Simulation summary

Calculations on ordered AlP$_{0.2}$As$_{0.8}$ (space group R$\bar{3}$m) (+2.4% uniaxial strain parallel to [0001]) with DFT (r2SCAN) yield a density of states within about 0.2 eV of the Fermi energy of 0.309 states/eV per atom, an E(ε) − E(0) of 3.874 meV/atom and a uniaxial stress σ (positive in tension) of 3.142 GPa. Calculations on C$_{7}$H$_{3}$ClN$_{2}$O$_{2}$ (space group P$\bar{1}$) (P = 3 GPa) with TASK yield a calculated E$_{g}$ (direct) of 3.059 eV. With BEEF-vdW, we obtain for AuPdSn$_{4}$ (space group I$\bar{4}$m2) a cell volume per atom of 25 Å3/atom. With TPSS, we obtain for ordered Mg$_{0.8}$Cd$_{0.2}$Te (space group P3m1) (remark: doubtful: it includes the strain energy of another functional's geometry) a ΔE$_{f}$ of -0.8 eV atom⁻¹. Calculations on CdPb$_{3}$Se$_{4}$ (space group I$\bar{4}$2m) with MACE-MPA-0 (machine-learned potential) yield a cell volume per atom of 38 Å3/atom. In experiments on unstrained MoB2 (P6/mmm), the volume is 8.14 Å³/atom (diffraction). Calculations on alpha-MoB$_{2}$ (space group P6/mmm) (+0.5% uniaxial strain parallel to [1$\bar{1}$00]) with DFT (PBEsol) yield a cell volume per atom of 9 Å3/atom. With PET-MAD-S 1.6 (machine-learned potential), we obtain for SnIn$_{4}$Te$_{7}$ (space group P$\bar{3}$m1) (remark: doubtful: it includes the strain energy of another functional's geometry) a ΔE$_{f}$ of -0.4 eV atom⁻¹. With PBEsol+SOC, we obtain for UBiTe (space group P4/nmm) (under biaxial strain of +3% in the (001) plane) a calculated band-gap energy of 0.0 eV. With DFT (r2SCAN), we obtain for SbGaO$_{2}$Se (space group P4mm) (under biaxial strain of -0.75% in the (001) plane) a median optical excitation energy of 4.876 eV. With hybrid DFT (HSE06), we obtain for Hf4BP3 (space group Pm-3m) a density of states within about 0.2 eV of the Fermi energy of 0.257 states/eV per atom. Calculations on Pd$_{7}$PbP$_{2}$ (space group I4/mmm) with AM05 (remark: doubtful: it includes the strain energy of another functional's geometry) yield a ΔE$_{f}$ of -0.4 eV atom⁻¹. With DFT (r2SCAN), we obtain for CsFeF6 (space group R-3) a ΔE$_{f}$ of -2.4 eV atom⁻¹. Calculations on AgTi4 (space group R-3m) with DFT (PBEsol) yield a ΔE$_{f}$ of 0.0 eV atom⁻¹. Calculations on PtNi$_{3}$SiGe (space group P$\bar{6}$m2) with rSCAN yield a ΔE$_{f}$ of -0.3 eV atom⁻¹. With MACE-MPA-0 (machine-learned potential), we obtain for Hf3WSi2C6 (space group P3m1) a Hill-averaged shear modulus G$_{H}$ of 30.71 GPa, a modulus of elasticity (Hill average) of 86.57 GPa, an elastic stiffness c11 of 222.2 GPa, an elastic stiffness c12 of 125.9 GPa, an elastic stiffness c13 of 115.2 GPa and an elastic stiffness c33 of 282.2 GPa. With DFT (PBEsol), we obtain for BaHgZn$_{2}$ (space group R3m) (at the lattice parameters of BaMgZn$_{2}$) a density of states within about 0.2 eV of the Fermi energy of 0.760 states/eV per atom and a mean magnitude of the group velocity on the Fermi surface of 4.558 10⁵ m/s.